Calculated properties

Calculations on HfZr2CN2 in Imm2, No. 44 with DFT-PBEsol yield a density of states N(E) averaged over approximately EF ± 0.2 eV of 0.279 states/eV per atom.
With DFT (LDA), we obtain for RbLiCu2Te2 in P-3m1 a hole conductivity effective mass (directional harmonic mean) of 0.192 m0.
Calculations on MoReS2Se2 in P3m1, No. 156 with r2SCAN+rVV10 yield a density of states N(E) averaged over approximately EF ± 0.2 eV of 0.473 states/eV per atom.
With DFT-PBEsol, we obtain for zinc-blende CdTe in F-43m (+1.5% shear strain between [110] and [001]) an E_strained − E_unstrained of 0.459 meV/atom and a τ of 0.296 GPa.
With MACE-MPA-0 (machine-learned potential), we obtain for Li3Ag3PAs in P3m1, No. 156 a C44 of 14.48 GPa.
As measured, AgBiSe2 (P-3m1) has a volume of 24.80 Å³/atom (diffraction). Calculations on AgBiSe2 in R-3m, No. 166 with revTPSS yield a mean atomic volume of 32.3 Å^3/atom.
With SevenNet-0 (machine-learned potential), we obtain for In2GaAlO6 in R3, No. 146 ((0001) biaxial strain, ε = +2%) a mean atomic volume of 11.5 Å^3/atom.
Calculations on Sr2HfZrO6 in C2/m, No. 12 with HSE06@PBE yield a calculated lowest direct bandgap of 5.786 eV.
With rev-vdW-DF2, we obtain for KTeSeO6 in Imma a density of states N(E) averaged over approximately EF ± 0.4 eV of 0.095 states/eV per atom.
Calculations on Hf3WSi8 in Amm2, No. 38 with DFT-PBEsol yield a mean atomic volume of 15.4 Å^3/atom.
With PET-OMat-S+D3(BJ) (machine-learned potential), we obtain for In2SeS in P-6m2, No. 187 a bulk elastic modulus of 31 GPa.
With PBE+D3(BJ), we obtain for InSbNP in P3m1, No. 156 (remark: doubtful: the gap is so narrow that the bands may be inverted) a hole conductivity effective mass (directional harmonic mean) of 0.464 m0.
Calculations on Al6N5P in P-6m2, No. 187 with DFT (LDA) yield an effective mass of electrons of 0.25 m0.
Calculations on AsAl3N4 in P-43m, No. 215 with LAK yield a mean atomic volume of 11.8 Å^3/atom.
With DFT-PBEsol, we obtain for BaEuZr2O6 in P4/mmm, No. 123 a crystal density of 6.568 g/cc, an average nearest-neighbour interatomic distance of 2.247 Å, a lattice parameter along the a axis of 5.879 Å, a c-axis lattice parameter of 4.152 Å and a mean Zr-site bond distance (CN = 6) of 2.078 Å.
Calculations on VTiCN in R3m with DFT (LDA) yield a density of states N(E) averaged over approximately EF ± 0.2 eV of 0.400 states/eV per atom and a mean Fermi speed of 4.481 10⁵ m/s.
Calculations on Al3PAs2 in P3m1 with GFN1-xTB (tight binding) (remark: without LO-TO splitting) yield an ω_max(Γ) of 429 cm-1.
With PET-OMat-S (machine-learned potential), we obtain for NiCu2AuSn2 in I4mm, No. 107 a C44 of 52.01 GPa, a Poisson's ratio (Voigt–Reuss–Hill average) of 0.350, a longitudinal sound speed in the polycrystalline material of 3.782 km/s, a transverse elastic wave velocity in the polycrystal of 1.817 km/s and a Debye temperature (elastic) of 237.0 K.
With DFT-PBEsol, we obtain for GeSi7 in Amm2, No. 38 (under uniaxial strain of +0.5% in the [001] direction) a calculated electronic band gap of 0.36 eV.
With DFT-r2SCAN, we obtain for Ba3SnTi2O9 in Cmmm, No. 65 a crystal density of 6.465 g/cc, an average nearest-neighbour interatomic distance of 2.154 Å, a lattice parameter along the a axis of 5.708 Å, a b lattice parameter of 17.12 Å, a c-axis lattice parameter of 4.049 Å and a mean Sn-site bond distance (CN = 6) of 2.061 Å.
With LAK, we obtain for TiMoRu2 in P4/mmm, No. 123 a density of states N(E) averaged over approximately EF ± 0.2 eV of 0.640 states/eV per atom and a mean Fermi speed of 4.897 10⁵ m/s.
Calculations on CoNiGeSi in Pmm2, No. 25 with DFT-PBEsol yield a min. optical phonon freq. at Γ (imag. as negative) of 147.3 cm-1.
In the lab, Ge2Sb2Te5 (P-3m1) shows an optical gap of 0.5 eV (hexagonal). With DFT-HSE06, we obtain for trigonal Ge2Sb2Te5 a calculated electronic band gap of 0.43 eV.
With DFT-PBEsol, we obtain for LuTlPI in R3m (-1.2% biaxial strain in the (0001) plane) a calculated electronic band gap of 1.61 eV.
With EAM (force field), we obtain for W2PtNi in Pmmm, No. 47 a mean atomic volume of 15.2 Å^3/atom.
Calculations on a sheet of PbGeO2 with rev-vdW-DF2 yield a hole conductivity effective mass (directional harmonic mean) of 1.601 m0.
With HSE06@PBE, we obtain for Cd2HgS2Se in P3m1, No. 156 ((0001) biaxial strain, ε = -0.8%) a calculated electronic band gap of 0.92 eV.
With DFT (LDA), we obtain for Sn2S3Se in Imm2 (+1.2% uniaxial strain along [100]) a calculated electronic band gap of 0.70 eV.
Calculations on Cu2SSe in P3m1, No. 156 with DFT (LDA) yield a mean atomic volume of 17.4 Å^3/atom.
Calculations on TiTaGe2 in Cmmm, No. 65 (under 5 GPa) with DFT-PBE yield a density of states N(E) averaged over approximately EF ± 0.2 eV of 0.548 states/eV per atom.
With DFT-PBEsol, we obtain for SnSi3C4 in P3m1, No. 156 ((0001) biaxial strain, ε = -3%) (remark: without LO-TO splitting) an ω_max(Γ) of 929 cm-1.
Calculations on Ta3Mo in P2/m (on the lattice of W3Mo) with rev-vdW-DF2 yield a calculated electronic band gap of 0.00 eV.